crystal	space group	system	theory	remark	result	experimental value
orthorhombic lanthanum copper gold arsenide (La2Cu3AuAs4)	C222	P_As defect (site 3 of 3), 1 out of 12	PET-MAD-S 1.6 (machine-learned potential)	-	ΔE_sub -0.2 eV	-
AgFeI4	I-4	Se substituting for I, 12.5% Se	hybrid DFT (HSE06)	not the ground state	computed widest gap in the density of states around EF 0.454 eV; computed highest occupied to lowest unoccupied eigenvalue gap 0.454 eV; total spin magnetic moment of the cell 9 μ_B; highest spin moment of any atom 3.802 μ_B	-
tetragonal strontium gold oxide (Sr5Au2O8)	I4/mmm	-	hybrid DFT (HSE06)	-	volume per atom 15 Å^3/atom	Sr5Au2O8 (F222): volume = 14.97 Å³/atom (diffraction)
tetragonal Cu4Zn5 intermetallic	I4/mmm	-	AM05	-	formation enthalpy -0.1 eV/atom	-
tetragonal ordered W0.5Mo0.5Al	P4mm	neutral V_Mo defect, 32-site supercell	DFT (r2SCAN)	-	average displacement of first-nearest-neighbor atoms away from the defect site -0.032 Å; largest displacement of a host atom 0.141 Å	-
monoclinic SrAg3Ga2 intermetallic	C2/m	-	mTASK	-	density of states within about 0.4 eV of the Fermi energy 0.373 states/eV per atom	-
LaCo	P63/mmc	Ru substituting for Co, 1 in 16	DFT-PBEsol	-	density of states within about 0.4 eV of the Fermi energy 0.808 states/eV per atom; spin polarisation near the Fermi level -2.43 %; total spin magnetic moment of the cell 7.626 μ_B; highest spin moment of any atom 0.768 μ_B	-
L12 Fe3Ga	-	Ca_Ga defect, 1 out of 8	DFT-PBEsol	-	unit-cell edge length a 3.632 Å; average nearest-neighbor distance at the 12-coordinate dopant site 2.667 Å; volume change per atom 2.824 %	-
monoclinic InGa3NAs3	Pm	-	r2SCAN+rVV10	-	density of states within about 0.4 eV of the Fermi energy 0.043 states/eV per atom	-
triclinic lead cadmium tin sulfide (Pb3CdSn2S6)	P-1	neutral V_S defect (next to 4 Pb and 2 Sn), 36-site supercell	DFT-PBEsol	-	average displacement of first-nearest-neighbor atoms away from the defect site -0.117 Å; largest displacement of a host atom 0.289 Å	-
tetragonal magnesium titanium oxide (MgTi4O8)	I-4m2	neutral Ti_i defect, 26-site supercell	TM	doubtful: the average over energy may be far from the value at the Fermi level itself, and can even change the other way	density of states within about 0.4 eV of the Fermi energy 0.402 states/eV per atom	-
VCoGe	Pnma	-	PBEsol+DMFT	-	largest persistent d-electron local moment in the paramagnet 0.369 μ_B; largest equal-time local magnetic moment of any d shell 1.953 μ_B; quasiparticle mass renormalization 1.448	-
NbSe4	P4/mcc	(100) surface, 5.9 Å film	DFT-PBEsol	-	mean nearest-neighbor separation 2.422 Å; geometric slab thickness excluding atomic radii 4.107 Å; shortest interatomic distance d_min 2.368 Å	-
monoclinic V9W intermetallic	P21/m	-	MACE-MPA-0 (machine-learned potential)	-	volume per atom 14 Å^3/atom	-
hexagonal Sr2ZnHg2Al intermetallic	P-6m2	-	AM05	doubtful: the cell and its end members may not have kept one structure	mixing enthalpy with respect to P-6m2 Sr2Zn3Al and P-6m2 Sr2Hg3Al -36.55 meV per atom	-
barium palladium sulfide (BaPdS2)	-	thin film exposing the (110) face, ~11 Å thick, outermost Ba replaced by Ca	TASK	-	EA 3.5 eV	-
trigonal molybdenum zinc indium fluoride (MoZnInF6)	P312	(11-20) surface plane, 11.0 Å thin film	DFT (r2SCAN)	-	valence band maximum below the vacuum level 5.2 eV	-
tetragonal CoCuSn4 intermetallic	P4/mmm	-	OFR2	-	density of states within about 0.2 eV of the Fermi energy 0.430 states/eV per atom	-
hexagonal lanthanum copper silicide (La2Cu3Si)	P63/mmc	(10-10) surface plane, 4.8 Å thin film	DFT (r2SCAN)	-	density of states within about 0.2 eV of the Fermi energy 0.837 states/eV per atom	-
hexagonal magnesium palladium aluminum germanide (Mg3PdAl3Ge2)	P-62m	(10-10) surface plane, 5.8 Å thin film	DFT-PBEsol	-	specific surface energy 1.1 J m⁻²	-
tetragonal Zn3SSe2	I-4m2	(100) surface plane, 3.9 Å thin film	DFT (r2SCAN)	-	EA 3.1 eV	-
monoclinic La2HfZrPt2 intermetallic	C2/c	neutral Ne_i defect, 24-site supercell	DFT-PBEsol	-	density of states within about 0.4 eV of the Fermi energy 0.856 states/eV per atom	-
LaPt4CuAlGa	P2/m	-	DFT-PBEsol	-	formation enthalpy -0.8 eV/atom	-
monoclinic CdZn3S2Te2	Cm	Ag_Zn defect (site 6 of 6), 1 out of 12	PBEsol+D3	-	computed widest gap in the density of states around EF 0.434 eV; computed highest occupied to lowest unoccupied eigenvalue gap 0.000 eV	-
tetragonal RhPt4Al5 intermetallic	P4/m	-	DFT (LDA)	-	computed band gap Eg 0.0 eV	-
Cs2InCl5	I4mm	-	DFT (r2SCAN)	-	unit-cell edge length a 7.717 Å; c-axis lattice parameter 9.782 Å	-
MoGaO4	I41md	(110) surface, 9.2 Å film	DFT (r2SCAN)	-	density of states within about 0.2 eV of the Fermi energy 0.090 states/eV per atom; spin polarisation near the Fermi level 99.79 %; highest spin moment of any atom 0.954 μ_B	-
IrAlF6	R-3	(10-10) surface, 7.1 Å film	hybrid DFT (HSE06)	-	EA 5.9 eV	-
yttrium orthoaluminate perovskite	-	-	DFT (r2SCAN)	-	hole effective mass (harmonic mean over directions) 1.048 m_0	-
monoclinic rubidium mercury bromide (RbHgBr3)	C2/m	(110) surface plane, 8.3 Å thin film	MS0	-	valence band maximum below the vacuum level 6.9 eV	-
cubic CoPt3 intermetallic	Pm-3m	Pd_Co defect, 1 out of 8	r2SCAN+rVV10	-	density of states within about 0.4 eV of the Fermi energy 0.836 states/eV per atom; spin polarisation near the Fermi level -15.49 %; highest spin moment of any atom 2.299 μ_B	-
tetragonal magnesium iridium cobalt boride (Mg2Ir5CoB2)	P4/mbm	neutral V_Ir defect (4-fold site), 40-site supercell	DFT (r2SCAN)	-	density of states within about 0.4 eV of the Fermi energy 0.389 states/eV per atom; spin polarisation near the Fermi level -18.70 %; total spin magnetic moment of the cell 10.3 μ_B; highest spin moment of any atom 2.188 μ_B	-